r2SCAN run on TaTi2Al6 in C222, No. 21, at 20 GPa finished: unit-cell edge length a = 4.738 angstrom, lattice constant b = 8.185 angstrom, lattice constant c = 6.732 angstrom, mass per unit volume = 5.579 g/cc, nearest-neighbor distance averaged over all atoms = 2.610 angstrom, shortest bond length from Ta to its first coordination sphere = 2.631 angstrom
PBEsol run on In3GaP2As2 in Cm, No. 8, +4.5% biaxial strain in the (001) plane finished: unit-cell edge length a = 14.40 angstrom, lattice constant b = 4.340 angstrom, lattice constant c = 6.969 angstrom, mass per unit volume = 4.892 g/cc, nearest-neighbor distance averaged over all atoms = 2.517 angstrom, shortest bond length from P to its first coordination sphere = 2.394 angstrom
PBEsol run on monoclinic WO3 in P21/c finished: unit-cell edge length a = 7.618 angstrom, lattice constant b = 7.499 angstrom, lattice constant c = 7.699 angstrom, mass per unit volume = 7.003 g/cc, nearest-neighbor distance averaged over all atoms = 1.809 angstrom, interaxial angle β in the conventional cell = 90.38 °; vs experiment: a = 7.297, b = 7.528, c = 7.68 Å (monoclinic, powder, P21/n setting, XRD Rietveld refinement, on the paper's own axes), density = 7.16 g/cm³
LDA run on ordered Ge0.5Si2.5N4 in Pm, No. 6 finished: unit-cell edge length a = 7.627 angstrom, lattice constant b = 2.920 angstrom, lattice constant c = 7.651 angstrom, mass per unit volume = 3.651 g/cc, nearest-neighbor distance averaged over all atoms = 1.731 angstrom, interaxial angle β in the conventional cell = 119.8 °
PBE run on cotunnite HfO2 in Pnma, No. 62 finished: unit-cell edge length a = 5.553 angstrom, lattice constant b = 3.331 angstrom, lattice constant c = 6.504 angstrom, mass per unit volume = 11.62 g/cc, nearest-neighbor distance averaged over all atoms = 2.145 angstrom, shortest bond length from O to its first coordination sphere = 2.141 angstrom; vs experiment: HfO2 (phase not stated): density = 10.2 g/cm³
PBEsol run on fcc Sn, +1.2% uniaxial strain along [111] (remark: doubtful: the k-mesh, or the interpolation on it, may be too coarse) finished: unit-cell edge length a = 4.733 angstrom, mass per unit volume = 7.441 g/cc, nearest-neighbor distance averaged over all atoms = 3.324 angstrom, shortest bond length from Sn to its first coordination sphere = 3.324 angstrom, longest Sn–neighbour distance in the first coordination sphere = 3.369 angstrom, mean transverse normal strain = -0.805 %; vs experiment: unstrained Sn (β (white), I41/amd): density = 7290 kg/m³ (293 K)
PBEsol run on GaAl5Sb3As3 in Pm, No. 6, +1.5% uniaxial strain along [001] finished: unit-cell edge length a = 7.226 angstrom, lattice constant b = 4.176 angstrom, lattice constant c = 10.40 angstrom, mass per unit volume = 4.203 g/cc, nearest-neighbor distance averaged over all atoms = 2.535 angstrom, shortest bond length from Ga to its first coordination sphere = 2.510 angstrom
PBE run on Pb2ZrSnO6 in P4/mmm, at 2.5 GPa finished: unit-cell edge length a = 4.149 angstrom, lattice constant c = 8.215 angstrom, mass per unit volume = 8.457 g/cc, nearest-neighbor distance averaged over all atoms = 2.225 angstrom, avg. NN distance at the Zr site (6 neighbors) = 2.076 angstrom
r2SCAN run on ordered K0.5Na1.5Ga3 in I4mm, No. 107, at 1.5 GPa finished: unit-cell edge length a = 5.895 angstrom, lattice constant c = 13.34 angstrom, mass per unit volume = 3.773 g/cc, nearest-neighbor distance averaged over all atoms = 2.733 angstrom, shortest bond length from Na to its first coordination sphere = 3.002 angstrom, longest Na–neighbour distance in the first coordination sphere = 3.616 angstrom
PBE run on MoGeC2 in P63mc, No. 186, at 6 GPa finished: unit-cell edge length a = 3.171 angstrom, lattice constant c = 11.31 angstrom, mass per unit volume = 6.494 g/cc, nearest-neighbor distance averaged over all atoms = 1.989 angstrom, avg. NN distance at the Ge site (4 neighbors) = 1.973 angstrom
LDA run on ordered Hf0.5Zr0.5O2 in Pmmn, No. 59, -1% uniaxial strain along [100] finished: unit-cell edge length a = 3.509 angstrom, lattice constant b = 3.566 angstrom, lattice constant c = 10.20 angstrom, mass per unit volume = 8.685 g/cc, nearest-neighbor distance averaged over all atoms = 2.059 angstrom, shortest bond length from Zr to its first coordination sphere = 2.060 angstrom
PBE run on WMo5N6 in P-3m1, No. 164 finished: unit-cell edge length a = 2.854 angstrom, lattice constant c = 17.13 angstrom, mass per unit volume = 10.28 g/cc, nearest-neighbor distance averaged over all atoms = 2.174 angstrom
rev-vdW-DF2 run on CdGe2SiTe5 in P3m1, No. 156, -0.8% biaxial strain in the (0001) plane finished: unit-cell edge length a = 4.101 angstrom, lattice constant c = 16.71 angstrom, mass per unit volume = 6.303 g/cc, nearest-neighbor distance averaged over all atoms = 2.877 angstrom, shortest bond length from Si to its first coordination sphere = 2.771 angstrom, longest Si–neighbour distance in the first coordination sphere = 3.010 angstrom
PBEsol run on GaAlPAs in Pmm2 finished: unit-cell edge length a = 3.933 angstrom, lattice constant b = 3.936 angstrom, lattice constant c = 5.558 angstrom, mass per unit volume = 3.910 g/cc, nearest-neighbor distance averaged over all atoms = 2.394 angstrom, shortest bond length from P to its first coordination sphere = 2.380 angstrom
PBEsol run on ZrTi5N6 in C2/m, No. 12, +1.2% uniaxial strain along [010] finished: unit-cell edge length a = 13.16 angstrom, lattice constant b = 3.055 angstrom, lattice constant c = 6.017 angstrom, mass per unit volume = 5.848 g/cc, nearest-neighbor distance averaged over all atoms = 2.084 angstrom, shortest bond length from Zr to its first coordination sphere = 2.189 angstrom
PBE run on TiTaW2N4 in P3m1, No. 156, at 4.5 GPa finished: unit-cell edge length a = 3.050 angstrom, lattice constant c = 12.01 angstrom, mass per unit volume = 11.19 g/cc, nearest-neighbor distance averaged over all atoms = 1.952 angstrom, shortest bond length from Ta to its first coordination sphere = 1.985 angstrom, longest Ta–neighbour distance in the first coordination sphere = 2.101 angstrom